Computed values

lonsdaleite Ge, ε_[11-20] = -0.75%, uniaxial
functional: GFN1-xTB (tight binding)
mean atomic volume: 24.3 Å3/atom
lab value: unstrained Ge (Fd-3m): volume 22.63 Å³/atom (298 K, diffraction)

FeTe (space group Cmcm), in the VTe lattice
functional: WC
electronic density of states near the Fermi level (within about 0.4 eV): 1.510 states/eV per atom
largest local magnetic moment (spin contribution): 2.603 Bohr magnetons
lab value: unstrained FeTe (P4/nmm): ordered moment 2 μB (for Fe, approximate, slightly off-stoichiometric)

LaB12Pb (space group P4/mmm)
functional: GGA-PBEsol
electronic density of states near the Fermi level (within about 0.4 eV): 0.094 states/eV per atom

Cd3SrO4 (space group Pm-3m)
functional: GGA-PBE
bulk modulus B: 110 GPa

GeSiO4 (space group Cmmm)
functional: BLYP
mean atomic volume: 9.1 Å3/atom

Ti3GeO8 (space group P3m1), -1% biaxial strain in the (11-20) plane
functional: GFN1-xTB (tight binding)
remark: doubtful: the cells may differ in a second way, such as a distortion that only some of them made, so their differences needn't come from the stated change
directional harmonic mean hole mass ⟨1/mh*⟩⁻¹: 2.374 m₀
ΔE vs. the undeformed cell: -5.138 meV/atom
mean in-plane stress (negative in compression): 1.077 GPa

TaHfPb2O6 (space group P4/mmm)
functional: SevenNet-0 (machine-learned potential)
mean atomic volume: 14.0 Å3/atom

GaInN2 (space group P3m1)
functional: GGA-PBEsol
remark: without LO-TO splitting
ω_max(Γ): 645 cm^-1

CuPt-ordered AlGaAs2 (space group R3m), ε_[0001] = -2.25%, uniaxial
functional: HSE03
theoretical electronic band gap: 1.47 eV

ZrAl2BaSe6 (space group I-42m)
functional: SevenNet-l3i5 (machine-learned potential)
remark: without LO-TO splitting
ω_max(Γ): 273 cm^-1

FeAgF4 (space group Cmmm), ε_[100] = -1.5%, uniaxial
functional: PBE+U
net spin moment: 0.00 Bohr magnetons per atom

hcp Os, (11-20) in-plane biaxial strain of +1%
functional: GGA-PBEsol
lowest optical phonon frequency at Γ (imaginary shown as negative): 158.3 cm^-1